Simulation summary

When orthorhombic BaAg₂SiO₃Se [Cmm2] (-2% biaxial strain in the (100) plane) is calculated with hybrid DFT (HSE06), the theoretical band gap is 1.55 eV.
We ran evGW0@r2SCAN on ScGaAl2N4 [Pm] (Pm order with 62% unlike pairs) and found that its theoretical band gap is 4.60 eV.
We ran SOGGA on monoclinic ErTaO₄ [P2/c] and found that its largest spin moment on one atom is 2.877 μB.
We ran DFT (r2SCAN) on tetragonal WRhNi₂ [I4/mmm] (-1.5% biaxial strain in the (100) plane, other dimensions held) and found that its mean distance to the nearest neighbour is 2.567 Å, its shortest distance from W to its first shell of neighbours is 2.567 Å and its longest distance from W to its first shell of neighbours is 2.598 Å.
When tetragonal FeIr₂Rh [I4̄m2] is calculated with HISS, the density of states within about 0.2 eV of the Fermi level is 0.395 states/eV per atom, the spin polarisation near the Fermi level is 9.43 % and the largest spin moment on one atom is 3.644 μB.
We ran M06-SX on tetragonal SiC [P4̄m2] (+1% biaxial strain in the (001) plane) and found that its theoretical band gap is 0.00 eV. Experiment gives unstrained SiC (6H, P63mc) a band gap of 2.86 eV (300 K).
When hexagonal LaHgPb [P6₃mc] is calculated with DFT (PBEsol), the density is 10.86 g/cm³, the mean distance to the nearest neighbour is 3.099 Å, the lattice constant a is 5.120 Å, the lattice constant c is 7.368 Å and the mean distance from the La site to its 14 nearest neighbours is 3.517 Å.
We ran PET-OMat-S (machine-learned potential) on trigonal CoIr₃Ge₂ [P3m1] and found that its elastic constant C44 is 62.92 GPa, its Poisson's ratio (Hill average) is 0.361, its longitudinal speed of sound in a polycrystal is 4.346 km/s, its transverse speed of sound in a polycrystal is 2.029 km/s and its elastic Debye temperature is 279.0 K.
We ran hybrid DFT (HSE06) on monoclinic BiHfZr₂N₄ [P2/m] and found that its theoretical band gap is 0.00 eV.
We ran DFT (r2SCAN) on tetragonal Mo₄Ru₃Co [I4/mmm] and found that its density of states within about 0.2 eV of the Fermi level is 0.964 states/eV per atom.
We ran MS-B86bl on cubic In₄Sn₄Bi₃Sb [P4̄3m] (remark: doubtful) and found that its density of states within about 0.4 eV of the Fermi level is 0.319 states/eV per atom.
When monoclinic Zr₄AsSe₅ [C2/m] is calculated with DFT (PBEsol), the volume is 22.8 Å³/atom.
We ran PET-MAD-S 1.6+D3(BJ) (machine-learned potential) on tetragonal Ag₂AlGaSe₄ [I4̄] (remark: without LO-TO splitting) and found that its highest zone-center phonon is 349 cm-1.
When 1T-PdSe₂ [P3̄m1] (+1.2% uniaxial strain along [0001]) is calculated with DFT (PBEsol), the volume is 19.3 Å³/atom. Experimentally, unstrained PdSe2 (Pbca) has a volume of 21.20 Å³/atom (diffraction).
When tetragonal Nb₅Se₄ [I4/m] is calculated with hybrid DFT (HSE06), the theoretical band gap is 0.00 eV. Experimentally, it has a band gap of 0 eV (a metal, no gap).
When tetragonal Hf₅Ir₄Co [P4/mmm] is calculated with hybrid DFT (HSE06) (remark: not the ground state), the formation energy is -0.93 eV/atom.
We ran DFT (PBEsol) on monoclinic Cs₄ZnCdSb₂H₂ [Pm] (+0.5% uniaxial strain along [001]) (remark: doubtful) and found that its hole mass (harmonic mean over directions) is 0.385 m_e.
We ran GFN1-xTB (tight binding) on orthorhombic GaAl₂PAs₂ [Imm2] (-2% biaxial strain in the (100) plane) and found that its volume is 21.5 Å³/atom.
We ran rev-vdW-DF2+SOC on MnFeS2 [P-4m2] (-1.5% biaxial strain in the (001) plane, other dimensions held) (remark: not the ground state; doubtful) and found that its density of states within about 0.2 eV of the Fermi level is 0.778 states/eV per atom, its largest spin moment on one atom is 2.348 μB and its largest orbital moment on one atom, in size is 0.014 μB.
When tetragonal Rb₂NbO₃F [I4mm] is calculated with DFT (PBEsol), the formation energy is -2.64 eV/atom.
When monoclinic RhAgRu₆ [P2/m] is calculated with DFT (PBEsol), the density of states within about 0.2 eV of the Fermi level is 1.055 states/eV per atom, the shear modulus (Hill average) is 158.0 GPa, the Young's modulus (Hill average) is 401.0 GPa, the Poisson's ratio (Hill average) is 0.269, the longitudinal speed of sound in a polycrystal is 6.367 km/s and the transverse speed of sound in a polycrystal is 3.579 km/s.
When LaAgAuGa2 [P4/nmm] is calculated with DFT (r2SCAN) (remark: doubtful: the k-mesh, or the interpolation on it, may be too coarse), the lattice constant a is 4.467 Å and the lattice constant c is 10.54 Å.
When rhombohedral V₃Cr₃Ge₂ [R32] is calculated with MS-B86bl, the volume is 12.4 Å³/atom.
When orthorhombic SnZrO₃ [Amm2] (-0.5% biaxial strain in the (010) plane) is calculated with DD-r2SCANH, the theoretical band gap is 3.33 eV.